DFT results

formula; space group; method; atomic volume [Å3/atom]; measured
ZrWTe8; P422, #89; SevenNet-l3i5 (machine-learned potential); 31; -
LaGeSn; I-4m2, #119; PBE; 28; -
PbAl2SnO6; R3, #146; PBEsol; 11; -
Pd2GaSb; Pmn21, #31; MACE-MPA-0 (machine-learned potential); 18; -
WTeMo2O12; Imm2, #44; LDA; 13; -
TaAs2; C2/m; MACE-MPA-0+D3(BJ) (machine-learned potential); 18; -
cubic PdSe2; -; r2SCAN; 20; PdSe2 (Pbca): volume = 21.20 Å³/atom (diffraction)
KLiNb2O6; R3, #146; PBEsol; 12; -
bcc V; -; EAM (force field); 14; volume = 13.94 Å³/atom (diffraction)
Cd4HgS5; I-4m2, #119; PBE; 26; -
ferroelectric LiTaO3; R3c, #161; vdW-DF2; 11; volume = 10.57 Å³/atom (293 K, diffraction)
L10 NiPt; P4/mmm, #123; PBE; 13; -
YAl3N4; Cmmm, #65; vdW-DF-cx; 10; -
MnFeCo5Pd; P4/mmm, #123; PET-OMat-S (machine-learned potential); 12; -
YIn2N3; Immm, #71; PBEsol; 13; -
MgV2O6; C2/m; PBEsol; 13; volume = 11.28 Å³/atom (diffraction)
Nb2W2S3Se4Te; Cm, #8; r2SCAN+D3(BJ); 21; -
MgSnSSe; Cm; PET-OMat-S (machine-learned potential); 23; -
Li4Fe4S4TeSe3; P3m1, #156; LDA; 17; -
PtNi3Al4; Cmmm, #65; PBEsol; 12; -
Pb3SnS4; P4/mmm, #123; PBE; 27; -
W3Ti2SiC6; P-62m, #189; PBEsol; 12; -
Ga2AlSbAs2; I-4m2, #119; r2SCAN; 25; -
FeCu5PtNi; Amm2, #38; PET-OMat-S (machine-learned potential); 12; -